First-principles data

Formula	Space group	Theory	Remark	Volume [Å³/atom]	experiment
GaAlSbAs	#24	DFT-PBEsol	-	25.7	-
Rb2AgInBr5Cl	I4mm	revPBE+D3(BJ)	-	32.5	-
barium strontium hafnium oxide BaSrHf2O6	#44	DFT-PBE	-	14.5	-
rubidium nickel chloride	#194	MACE-MPA-0+D3(BJ) (machine-learned potential)	not the ground state	24.9	volume = 24.74 Å³/atom (diffraction)
wurtzite aluminum arsenide	-	RPBE	-	24.2	AlAs (F-43m): volume = 22.67 Å³/atom (diffraction)
intermetallic MoPt2	#71	SevenNet-l3i5 (machine-learned potential)	-	15.5	volume = 14.77 Å³/atom (diffraction)
magnesium zinc chloride MgZnCl4	#7	DFT-PBEsol	-	26.9	-
NbSiC2	R3m	DFT (r2SCAN)	-	12.3	-
molybdite (molybdenum trioxide)	-	optB88-vdW	-	12.8	volume = 12.68 Å³/atom (293 K, diffraction)
HgZnSeTe	#156	PBE+D3(BJ)	-	29.3	-
LaScSb2O6	R3m	DFT (LDA)	-	17.1	-
SnOS	#198	MACE-MPA-0+D3(BJ) (machine-learned potential)	-	15.5	-
iridium cobalt silicide IrCoSi4	#166	SevenNet-l3i5 (machine-learned potential)	-	14.1	-
yttrium lutetium oxide Y3LuO6	#146	DFT-PBEsol	-	14.1	-
CaMgO4	P21/c	SevenNet-0 (machine-learned potential)	-	11.5	-
AuIn2Sn2	C2/m	PET-OMAD-S (machine-learned potential)	-	23.9	-
α-Ti	P63/mmc	PET-OMat-S (machine-learned potential)	-	17.3	volume = 17.66 Å³/atom (diffraction)
zirconium vanadium oxide Zr3VO8	#71	PET-OMat-S (machine-learned potential)	-	12.4	-
lutetium nitride	#225	PET-MAD-S 1.6 (machine-learned potential)	-	13.1	volume = 13.53 Å³/atom (diffraction)
sulfur	#221	DFT (r2SCAN)	-	17.0	S (Fddd): volume = 25.52 Å³/atom (diffraction)
hafnium zirconium titanium sulfide HfZrTi2S8	#3	DFT-PBE	-	21.0	-
P2-sodium cobalt oxide	#194	PET-OMat-S (machine-learned potential)	-	9.6	-
barium diselenide	#15	DFT (LDA)	-	31.0	volume = 33.10 Å³/atom (diffraction)
lithium tantalum niobium oxide Li2TaNbO6	#148	MACE-MPA-0+D3(BJ) (machine-learned potential)	-	10.8	-
silicon	#12	DFT-PBEsol	-	20.9	Si (Fd-3m): volume = 20.02 Å³/atom (298 K, diffraction)
wolframite-type scandium tantalate	-	DFT-PBEsol	-	11.5	-
Ag5Cl3Br2	#71	DFT-PBEsol	-	21.2	-
lanthanum yttrium oxide	#12	DFT (r2SCAN)	-	14.9	-
Sc3InN4	P4/mmm	PET-OMAD-S (machine-learned potential)	-	11.5	-
sodium silver chloride Na4AgCl5	#71	PET-OMat-S (machine-learned potential)	-	22.9	-
GaAlP2	P3m1	PET-MAD-S 1.6 (machine-learned potential)	-	20.4	-
intermetallic SrAlSn	#194	DFT (r2SCAN)	-	28.8	-